At the GGA-PBEsol level, NiLiSSe (space group P3m1, No. 156) shows a ΔH_f of -0.65 eV/atom.

According to r²SCAN, Li2TaNbO6 (space group C2) (remark: doubtful) has an electron effective mass m* of 4.03 m0.

According to GGA-PBE, a sheet of Bi4Se3Te3 (on the lattice of Bi4S3Te3) has a ⟨d_NN⟩ of 2.970 Å, a thickness d from the bottommost to the topmost atom of 7.546 Å and an average distance from the Se site to its first coordination shell of 3.008 Å.

According to PET-OMAD-S (machine-learned potential), In (space group I4/mmm, No. 139) (-1.5% (001) biaxial strain) has a volume of 25.5 Å³/atom. Measurements on unstrained In (I4/mmm) find a volume of 25.49 Å³/atom (diffraction).